Computed values

- orthorhombic MgSn2O3 (Pmn2_1, orthorhombic), -1% (001) biaxial strain: GGA-PBEsol lowest photon energy hν with α ≥ 10 μm⁻¹ 1.652 eV, reflectivity at 589 nm 27.24 %, n at 589 nm 2.908, imaginary part of the refractive index at 589 nm 0.845, n at 193 nm 1.581, imaginary part of the refractive index at 193 nm 1.150
- cubic TiMg6O8 (Fm-3m, cubic), ε_[001] = +2%, uniaxial: PET-OMAD-S (machine-learned potential) volume per atom 10.1 Å³/atom
- SrCd2As2 (P-3m1), +1.6% uniaxial strain along [0001], other dimensions held: HSE06@PBE computed minimum direct band gap 0.717 eV
- monoclinic Sn2MgI6 (C2/m, monoclinic): HSE (remark: doubtful: it includes the strain energy of another functional's geometry) ΔH_f -0.82 eV per atom
- Sc3InAlN5 (R3m): r²SCAN volume per atom 11.1 Å³/atom
- trigonal W3VS4Te4 (P3m1, trigonal): r2SCAN+rVV10 net magnetization 0.09 Bohr magnetons per atom
- triclinic Zn3P2O8 (P-1, triclinic), ε_[010] = -1.5%, uniaxial: HSE volume per atom 11.4 Å³/atom; vs observed: unstrained Zn3P2O8 (C2/c): volume = 12.80 Å³/atom (diffraction)
- C8H7NSe2 (P21): r2SCAN+D3(BJ) ΔH_f 0.05 eV per atom